Computed values

compound; method; incompressibility [GPa]; expt.
layered hexagonal ScN; PET-OMat-S (machine-learned potential); 153; ScN (Fm-3m): bulk modulus 221 GPa (powder, synchrotron XRD in a diamond anvil cell to 53.9 GPa)